DFT results

Formula & Symmetry & Case & Functional & Remark & Theoretical widest gap near the Fermi level [eV] & Theoretical gap between filled and empty levels [eV] & experimental value \\
\hline
ZrTiO4 & Pmc21 & - & DFT-PBE & - & 2.818 & 2.818 & ZrTiO4 (alloy, Pbcn): band gap = 3.65 eV (diffuse reflectance at room temperature) \\
beta-HfNCl & - & neutral Hf self-interstitial, under +1.6% of biaxial strain in the (0001) plane (on the ordered crystal's own axes), 24-atom cell & DFT (LDA) & doubtful: the moment doesn't fit the electron count, so bands are partly filled on this k-mesh & 1.961 & 0.000 & undoped HfNCl (β, R-3m): band gap = 3.5 eV (indirect, approximate) \\
ordered In₀.₅Al₀.₅As₀.₅Sb₀.₅ & R3m & Mg incorporated on the In sublattice, 1 in 7 & DFT-PBE & - & 0.206 & 0.000 & - \\
ordered LiTa₀.₅Nb₀.₅O₃ & R3 & neutral H in an interstitial position, 40-atom cell & DFT-PBE & - & 3.191 & 0.000 & - \\
PbF₂ & Fm3̄m & Si incorporated on the Pb sublattice, 1 in 8 & hybrid DFT (HSE06) & - & 3.890 & 3.890 & undoped PbF2 (cubic, Fm-3m): band gap = 5.0 eV \\
ordered Sn₀.₂₅Si₀.₇₅O₂ & Immm & Al incorporated on the Si sublattice (6-fold site), 1 in 12 & DFT-PBEsol & - & 3.236 & 0.000 & - \\
ordered W₀.₇₅Mo₀.₂₅S₀.₇₅Se₁.₂₅ & P3m1 & Sb incorporated on the Se sublattice (site 4 of 5), 1 in 15 & PBE+D3(BJ) & - & 0.497 & 0.000 & - \\
CsI3 & Pnma & - & revPBE+D3 & - & 3.080 & 1.634 & band gap = 1.79 eV (single crystal) \\